Calculated properties

C40 TaSi2 (space group P6422), +0.75% biaxial strain in the (0001) plane by r2SCAN → volume 14.6 Å³ per atom [measured: unstrained TaSi2 (P6422): volume = 14.47 Å³/atom (diffraction)]
Ta3TiRh4Cu16 (space group P-43m), at 2 GPa by r2SCAN → volume 12.5 Å³ per atom
BAl4AsSb4 (space group Imm2) by PBEsol → volume 25.6 Å³ per atom
Ta5Mn4Ni (space group P4/mmm) by r2SCAN → volume 14.2 Å³ per atom
In4NAsP2 (space group P3m1) by PBEsol → volume 23.4 Å³ per atom
WV2HfO10 (space group P4), 5 GPa by HSE06 → volume 12.4 Å³ per atom
Ga2In2Sb3As (space group R3m) by PET-OMAD-S (machine-learned potential) → volume 30.1 Å³ per atom
CuTiSc (space group P4/nmm) by PET-OMat-S (machine-learned potential) → volume 17.5 Å³ per atom